formula; symmetry; case; method; remark; result; experiment
BaAg3Ga4; P4/mmm; -; PET-OMat-S (machine-learned potential); -; lowest zone-centre optic mode frequency (negative when imaginary) 30.73 cm-1; -
ZrTaC2; P4/mmm; -; PBE; -; lowest zone-centre optic mode frequency (negative when imaginary) 190.6 cm-1; -
cadmium sulfide; R3m; -; PET-OMAD-S (machine-learned potential); -; cell volume per atom 24.7 Å^3/atom; CdS (F-43m): volume 24.81 Å³/atom (diffraction)
MnVAs2; P-3m1; -; LDA; -; magnetization M 0.72 μB per atom; -
GeSi2N4; Pm; pressurized to 4.5 GPa; HSE06@PBE; -; calculated minimum direct energy gap 5.589 eV; -
Co2NCl; P3m1; -; MACE-MPA-0 (machine-learned potential); doubtful: it relaxed to a cell whose proportions differ from the given one's by over 8%; cell volume per atom 14.2 Å^3/atom; -
CuAu-ordered GaAs0.5Sb0.5; P-4m2; (001)-plane biaxial strain: +1%; PBEsol; -; lowest zone-centre optic mode frequency (negative when imaginary) 59.36 cm-1; -
In8N5Sb3; Pm; -; PET-MAD-S 1.6 (machine-learned potential); -; "shear modulus (VRH average) 17.32 GPa; Young's modulus E in the Hill approximation 47.03 GPa; Poisson's ratio ν_H in the Hill approximation 0.358; polycrystalline longitudinal elastic wave velocity v_l 3.563 km s⁻¹; speed of sound (shear waves, polycrystal) 1.677 km s⁻¹; θ_D from the mean sound velocity 198.1 K"; -